SrNiAuCd [R3m], on the lattice of SrNiAuZn
functional: PBEsol
lowest zone-centre optic mode frequency (negative when imaginary): 80.86 cm^-1

CdZn4Al2 [C2/m]
functional: r2SCAN
lowest zone-centre optic mode frequency (negative when imaginary): 34.95 cm^-1

Cs3F2Br [P-3m1]
functional: r2SCAN
lowest zone-centre optic mode frequency (negative when imaginary): 40.81 cm^-1
one-third of the trace of the high-frequency dielectric tensor: 2.430
n_∞ (orientational average): 1.559
optical birefringence (extraordinary minus ordinary): 0.016

Mn5Os [Cmmm]
functional: r2SCAN
remark: doubtful: it relaxed to a cell whose proportions differ from the given one's by over 8%
lowest zone-centre optic mode frequency (negative when imaginary): 157.3 cm^-1

thallium bismuth sulfide [R3m]
functional: r2SCAN
lowest zone-centre optic mode frequency (negative when imaginary): 37.88 cm^-1
κ_l,avg (300 K): 0.963 W/(m K)
300 K lattice thermal conductivity (LTC) transverse to the c axis: 1.140 W/(m K)
lattice thermal conductivity in the c direction at room temperature: 0.609 W/(m K)
Tr(κ_L)/3 at room temperature with zero isotopic mass variance: 0.963 W/(m K)
observed: TlBiS2 (R-3m): thermal conductivity = 0.875 W/(m K) (300 K)

YSeI [Pmmn], -3% biaxial strain in the (001) plane, other dimensions held
functional: LDA
lowest zone-centre optic mode frequency (negative when imaginary): 36.15 cm^-1

cesium hexafluorobromate [R-3m]
functional: r2SCAN
lowest zone-centre optic mode frequency (negative when imaginary): -34.63 cm^-1

BaPtH2 [R-3m]
functional: PBEsol
remark: doubtful: it relaxed to a cell whose proportions differ from the given one's by over 8%
lowest zone-centre optic mode frequency (negative when imaginary): 60.59 cm^-1
one-third of the trace of the high-frequency dielectric tensor: 7.255
n_∞ (orientational average): 2.693

Sr2CdI6 [P-31m], at 1.5 GPa
functional: rev-vdW-DF2
lowest zone-centre optic mode frequency (negative when imaginary): 12.72 cm^-1

zirconium molybdate [C2/m], +3.38% shear strain between [100] and [010]
functional: rVV10
lowest zone-centre optic mode frequency (negative when imaginary): 66.38 cm^-1

SrLa2ZrO6 [R3]
functional: PBEsol
lowest zone-centre optic mode frequency (negative when imaginary): 113.8 cm^-1
one-third of the trace of the high-frequency dielectric tensor: 4.448
n_∞ (orientational average): 2.109
optical birefringence (extraordinary minus ordinary): -0.057

Ga4P2AsSb [P3m1]
functional: AM05
lowest zone-centre optic mode frequency (negative when imaginary): 42.47 cm^-1

TiWGe [I4mm]
functional: PBEsol
lowest zone-centre optic mode frequency (negative when imaginary): 175.5 cm^-1
ρ_ph(300 K) in the ab plane: 50.89 μΩ cm
300 K lattice-scattering resistivity along c: 30.58 μΩ cm
dimensionless electron–phonon coupling λ_el-ph: 0.376
electronic mean free path at room temperature: 4.561 nm

CsTiO6I [P312], -3% biaxial strain in the (0001) plane, other dimensions held
functional: r²SCAN+D3(BJ)
lowest zone-centre optic mode frequency (negative when imaginary): 63.47 cm^-1
one-third of the trace of the high-frequency dielectric tensor: 3.349
n_∞ (orientational average): 1.830
optical birefringence (extraordinary minus ordinary): -0.299

boron phosphide [P-6m2]
functional: rVV10
lowest zone-centre optic mode frequency (negative when imaginary): 36.57 cm^-1

Mg4ZnCdS6 [C2/m], at 15 GPa
functional: PBEsol
lowest zone-centre optic mode frequency (negative when imaginary): 85.93 cm^-1
one-third of the trace of the high-frequency dielectric tensor: 6.673
n_∞ (orientational average): 2.583

Ag2B2SeTe3 [C2]
functional: r2SCAN
lowest zone-centre optic mode frequency (negative when imaginary): 29.09 cm^-1
one-third of the trace of the high-frequency dielectric tensor: 9.799
n_∞ (orientational average): 3.130

La2ZrInO [P4/mmm]
functional: PBEsol
lowest zone-centre optic mode frequency (negative when imaginary): 42.17 cm^-1

Y2ZrO5 [Cmc21], on the lattice of Bi2ZrO5
functional: PBEsol
lowest zone-centre optic mode frequency (negative when imaginary): 46.59 cm^-1
one-third of the trace of the high-frequency dielectric tensor: 3.977
n_∞ (orientational average): 1.994

Cd3Zn2SeTe4 [R3m]
functional: PBEsol
lowest zone-centre optic mode frequency (negative when imaginary): 22.85 cm^-1
κ_l,avg (300 K): 4.701 W/(m K)
300 K lattice thermal conductivity (LTC) transverse to the c axis: 4.867 W/(m K)
Tr(κ_L)/3 at room temperature with zero isotopic mass variance: 4.797 W/(m K)

Ga3Al2As3P2 [Cm], +1.5% shear strain between [001] and [010]
functional: MACE-MPA-0 (machine-learned potential)
lowest zone-centre optic mode frequency (negative when imaginary): 71.02 cm^-1

Fe7Al2 [P-3m1], +1.2% biaxial strain in the (0001) plane
functional: PBEsol
lowest zone-centre optic mode frequency (negative when imaginary): 130.1 cm^-1

Mg2PtZn [P63/mmc]
functional: SevenNet-0 (machine-learned potential)
lowest zone-centre optic mode frequency (negative when imaginary): 50.32 cm^-1

hexagonal lanthanum oxide [P-3m1]
functional: PBEsol
lowest zone-centre optic mode frequency (negative when imaginary): 104.0 cm^-1
κ_l,avg (300 K): 4.117 W/(m K)
300 K lattice thermal conductivity (LTC) transverse to the c axis: 4.160 W/(m K)
lattice thermal conductivity in the c direction at room temperature: 4.031 W/(m K)
Tr(κ_L)/3 at room temperature with zero isotopic mass variance: 4.118 W/(m K)